First-principles data

Compound, Symmetry, Case, Functional, Remark, Enthalpy of formation [eV atom⁻¹], measured
HgIn2PbI3Cl, "P-1, triclinic", "P1 ordering, 47% unlike pairs", MACE-MPA-0 (machine-learned potential), -, -0.7, -
Cs2YScO4, "P-3m1, trigonal", -, rSCAN, doubtful: it includes the strain energy of another functional's geometry, -2.8, -
SrGa2As2, "R-3m, rhombohedral", -, r²SCAN+rVV10, doubtful: it includes the strain energy of another functional's geometry, -0.8, -
HfMo2CrN4, "P3m1, trigonal", -, DFT (LDA), doubtful: it includes the strain energy of another functional's geometry, -1.0, -
ZrGe2O6, "P-31m, trigonal", -, DFT (LDA), -, -2.6, -
ordered Mg0.2Hg0.8S0.2Te0.8, "Imm2, orthorhombic", -, DFT-r2SCAN, -, -0.4, -
MoCoNi2, "P4/mmm, tetragonal", -, DFT (LDA), doubtful: it includes the strain energy of another functional's geometry, 0.0, -
Sc8AsP3Te4, R-3m, -, DFT-PBEsol, -, -1.4, -
TiIr2, "Cmcm, orthorhombic", -, MS1, doubtful: it includes the strain energy of another functional's geometry, -0.6, -
TiNi3Si2, P-6m2, -, DFT-r2SCAN, -, -0.3, -
ordered In1.5Al0.5NAs, "P3m1, trigonal", -, DFT (LDA), doubtful: it includes the strain energy of another functional's geometry, -0.1, -
famatinite-type Cu3SbSe4, -, -, DFT-r2SCAN, -, -0.2, "formation enthalpy = -178 kJ/mol, or -0.231 eV per atom (at 298 K, by electromotive force measurements)"